First-principles data

Crystal & Space group & Case & experiment & Theory & Volume [Å^3/atom] \\
\hline
B1 indium(III) nitride & - & P = 3 GPa & InN (P63mc) at ambient pressure: volume 15.39 Å³/atom (diffraction) & PET-OMat-S (machine-learned potential) & 12.8 \\
tungsten trisulphide & #221 & - & - & PBE+D3(BJ) & 25.1 \\
NaLiClI & #160 & P = 0.5 GPa & - & CHGNet 0.3.0 (machine-learned potential) & 24.6 \\
B2 VMn & - & - & volume 12.19 Å³/atom (diffraction) & WC & 11.5 \\
SnSi$_7$C$_8$ & #156 & - & - & DFT (PBE) & 11.2 \\
SiGe & #156 & +1% (0001) biaxial strain & - & Tersoff (force field) & 21.6 \\
Li$_3$Al & #139 & - & - & SevenNet-l3i5 (machine-learned potential) & 16.8 \\
MgCdZnO$_3$ & #156 & - & - & DFT (PBEsol) & 10.7 \\